monoclinic Pt₃IrGe₂Si₂ (Pm) / LDA (remark: doubtful: it includes the strain energy of another functional's geometry) / formation energy from the elements: -0.61 eV/atom
rhombohedral zinc silicon nitride (R3m) / LDA (remark: doubtful: it includes the strain energy of another functional's geometry) / formation energy from the elements: -0.79 eV/atom
cubic SrRuSe₃ (Pm-3m) / GGA-PBE / formation energy from the elements: -0.49 eV/atom
Pt3In3BC (Amm2) / GGA-PBE / formation energy from the elements: 0.25 eV/atom
tetragonal LaLuTi₂O₆ (P4/mmm) / MACE-MPA-0 (machine-learned potential) / formation energy from the elements: -3.17 eV/atom
tetragonal Pb₂TiSnO₆ (P4mm) / GGA-PBEsol (remark: doubtful: it includes the strain energy of another functional's geometry) / formation energy from the elements: -1.91 eV/atom
tetragonal lanthanum copper oxysulfide (P4/nmm) / GGA-PBEsol / formation energy from the elements: -2.12 eV/atom
trigonal ordered Mg₀.₅Zn₀.₅O (P3m1) / SevenNet-l3i5 (machine-learned potential) / formation energy from the elements: -2.04 eV/atom
hexagonal GaTaC₂ (P6₃mc) / GGA-PBE / formation energy from the elements: 0.28 eV/atom
orthorhombic Lu₆Ni₂Ga (Immm) / GGA-PBE / formation energy from the elements: -0.41 eV/atom
L12 YIn₃ / LDA / formation energy from the elements: -0.54 eV/atom
monoclinic B₃SbP₂ (Cc) / GGA-PBE / formation energy from the elements: -0.09 eV/atom
tetragonal Pb₃S₂Se (I4/mmm) / SevenNet-l3i5 (machine-learned potential) / formation energy from the elements: -0.55 eV/atom
orthorhombic ZnB₄In (Pmmm) / TPSS (remark: doubtful: it includes the strain energy of another functional's geometry) / formation energy from the elements: 0.43 eV/atom
trigonal MgAg (P3m1) / LAK (remark: doubtful: it includes the strain energy of another functional's geometry) / formation energy from the elements: 0.03 eV/atom [expt.: MgAg (Pm-3m): formation enthalpy -36.9 kJ/mol (273 K, tin solution calorimetry)]
rhombohedral NaBiSe₂ (R-3m) / vdW-DF-cx / formation energy from the elements: -0.81 eV/atom
hexagonal FeTaSe₄ (P-6m2) / rev-vdW-DF2 / formation energy from the elements: -0.52 eV/atom
WMoO6 (P4cc) / GGA-PBEsol / formation energy from the elements: -2.11 eV/atom
AgAlO2 (R-3m) / r²SCAN (remark: doubtful: it includes the strain energy of another functional's geometry) / formation energy from the elements: -2.12 eV/atom
orthorhombic Mn₃Co₂NiSi₆ (Cmmm) / GGA-PBEsol / formation energy from the elements: -0.42 eV/atom
InAu2Sb3 (P3m1) / GGA-PBE / formation energy from the elements: 0.06 eV/atom
trigonal ordered Mo₀.₅W₀.₅C (P3m1) / r²SCAN / formation energy from the elements: 0.39 eV/atom
Ta3Co3Ge2Si (P-6) / SevenNet-0 (machine-learned potential) / formation energy from the elements: -0.47 eV/atom
monoclinic TlAlH₄ (C2/c) / r²SCAN (remark: doubtful: it includes the strain energy of another functional's geometry) / formation energy from the elements: 0.05 eV/atom
monoclinic Ti₃Mo₄ (C2/m) / GGA-PBEsol (remark: doubtful: it includes the strain energy of another functional's geometry) / formation energy from the elements: -0.13 eV/atom
monoclinic TiSnTe₄ (P2/m) / SCAN (remark: doubtful: it includes the strain energy of another functional's geometry) / formation energy from the elements: -0.38 eV/atom
trigonal WPtSe₂Te₂ (P3m1) / PBE+D3(BJ) / formation energy from the elements: -0.09 eV/atom
monoclinic SiTeBr₂ (C2/m) / r²SCAN (remark: doubtful: it includes the strain energy of another functional's geometry) / formation energy from the elements: -0.12 eV/atom
rhombohedral Zr₂PtNiSn₂ (R3m) / GGA-PBEsol / formation energy from the elements: -0.90 eV/atom
rhombohedral ScGaO₃ (R-3) / GGA-PBEsol / formation energy from the elements: -2.75 eV/atom
trigonal ordered In₀.₅Al₀.₅As₀.₅P₀.₅ (P3m1) / PET-MAD-S 1.6 (machine-learned potential) / formation energy from the elements: -0.47 eV/atom
TlAlBi2 (P4/mmm) / GGA-PBE / formation energy from the elements: 0.19 eV/atom